Within MACE-MPA-0 (machine-learned potential), SnGe₂Se₃ (space group P3̄m1, #164) ((0001)-plane biaxial strain: +1%) is found to have a total energy per atom referenced to zero strain of 0.951 meV/atom and an average in-plane normal stress (+ tensile, − compressive) of 0.632 GPa.
Within PBEsol, Ba2CaTeO6 (space group Fm-3m) is found to have a bulk modulus of 116 GPa.
InGaAlN3 (space group P3m1) (+3.6% uniaxial strain along [11-20], other dimensions held) was studied in HSE06@PBE, where its calculated direct band gap equals 1.740 eV.
When In3PAs2 (alloy, F-43m) is measured, the band gap is 0.7 eV (0 K, transmission edge and photoluminescence). In3PAs2 (space group I-4m2) was studied in HSE06, where its calculated bandgap energy equals 0.47 eV.
hexagonal cadmium telluride was studied in PBEsol, where its min. optical phonon freq. at Γ (imag. as negative) equals 26.14 cm-1.
Measurements on TaRu2Al (Fm-3m) at ambient pressure find a = 6.13 Å (powder X-ray diffraction). Within PBE, Heusler TaRu2Al (space group Fm-3m) (at 5 GPa) is found to have a unit-cell edge length a of 6.143 Å, a theoretical density of 11.75 g/cc, an average nearest-neighbor distance ⟨d_NN⟩ of 2.660 Å, a min. Ta–1NN distance of 2.660 Å, a maximum first-shell Ta–neighbour separation r_max of 2.660 Å and a ΔV/V of -1.955 %.
Within PBEsol, SnSiO4 (space group Cmmm) is found to have a volume per atom of 10.0 Å³/atom.
Measurements on unstrained LaNi2As2 (tetragonal CaBe2Ge2-type, P4/nmm) find c = 9.47 Å (diffraction). LaNi2As2 (space group P4/nmm) (-3.6% biaxial strain in the (001) plane) was studied in PBE, where its unit-cell edge length a equals 4.119 Å, its lattice parameter c equals 9.876 Å, its theoretical density equals 8.050 g/cc, its average nearest-neighbor distance ⟨d_NN⟩ equals 2.553 Å, its min. Ni–1NN distance equals 2.393 Å and its maximum first-shell Ni–neighbour separation r_max equals 2.447 Å.
Experimentally, ZrTiO4 (alloy, Pbcn) at ambient pressure has a band gap of 3.65 eV (diffuse reflectance at room temperature). Within PBE0, zirconium titanate (space group P2₁/m, #11) (at 10 gigapascals) is found to have a calculated bandgap energy of 5.28 eV.
Zr₂LaNaO₆ (space group Imm2, #44) was studied in PBE0@PBE, where its calculated bandgap energy equals 6.43 eV.
In experiments on NbCuCs2Se4 (Fddd), the volume is 33.39 Å³/atom (293 K, diffraction). Within PBEsol, NbCuCs₂Se₄ (space group Fddd, #70) is found to have a volume per atom of 32.5 Å³/atom.
Pb2CGe (space group P-4m2) was studied in PBEsol, where its theoretical density equals 8.395 g/cc, its average nearest-neighbor distance ⟨d_NN⟩ equals 2.453 Å, its unit-cell edge length a equals 4.013 Å, its lattice parameter c equals 6.130 Å and its mean Pb-site bond distance (CN = 2) equals 2.371 Å.
Experiment gives ScAlO3 (orthorhombic perovskite, Pnma) a bulk modulus of 218 GPa (298 K). scandium aluminate (space group P6₃/mmc, #194) was studied in LDA, where its bulk modulus equals 220 GPa.
In experiments on Cs2PtI6 (Fm-3m), the optical gap is 1.3 eV (powder, UV-vis-NIR with integrating sphere). Cs2PtI6 (space group Fm-3m) was studied in WC, where its calculated bandgap energy equals 0.50 eV.
Ti₄Se₃Te₅ (space group P3m1, #156) was studied in LDA (remark: doubtful: it includes the strain energy of another functional's geometry), where its enthalpy of formation equals -0.75 eV per atom.
Within PBE, AlGaN₂ (space group P3m1, #156) (P3m1 ordering, 50% unlike pairs) is found to have a configurational energy relative to the ordered P3m1 structure containing 17% unlike pairs of 2.006 meV/atom.
Within LDA, Zn₆VNb (space group P4/mmm, #123) is found to have an average DOS within approximately ±0.2 eV of the Fermi level of 0.440 states/eV per atom.
Within PBEsol, Nb₃W (space group Pmma, #51) (remark: without LO-TO splitting) is found to have a highest Γ-point phonon frequency of 248 cm-1.
BeCa₃F₈ (space group Cmmm, #65) was studied in PBE, where its volume per atom equals 12.9 Å³/atom.
In experiments on Na2O (Fm-3m) at ambient pressure, the volume is 14.25 Å³/atom (diffraction). Within r2SCAN+SOC, sodium oxide (space group P6₃/mmc, #194) (at 0.5 gigapascals) is found to have a volume per atom of 12.5 Å³/atom.
Zr₅C₂N₃ (space group R3̄m, #166) ((0001)-plane biaxial strain: -1.2%) was studied in PBE, where its average DOS within approximately ±0.2 eV of the Fermi level equals 0.250 states/eV per atom.
Experiment gives unstrained PbTiO3 (P4mm) a density of 7.9 g/cm³ (single crystal). Experiment gives unstrained PbTiO3 (I4/m) a = 12.385, c = 3.82 Å (293 K, diffraction). pre-perovskite PbTiO3 (space group I4/m) (+0.75% biaxial strain in the (001) plane) was studied in PBEsol, where its unit-cell edge length a equals 12.47 Å, its lattice parameter c equals 3.763 Å, its theoretical density equals 6.877 g/cc, its average nearest-neighbor distance ⟨d_NN⟩ equals 1.916 Å, its min. Ti–1NN distance equals 1.774 Å and its maximum first-shell Ti–neighbour separation r_max equals 1.946 Å.
PtTi3GeSi3 (space group Pm) (on the lattice of PtNi3GeSi3) was studied in r2SCAN, where its calculated bandgap energy equals 0.00 eV.
Within PBEsol, Cu2GaAlO4 (space group P-3m1) is found to have a min. optical phonon freq. at Γ (imag. as negative) of 61.99 cm-1 and a relative permittivity ε_r (electronic contribution, averaged over directions) of 5.787.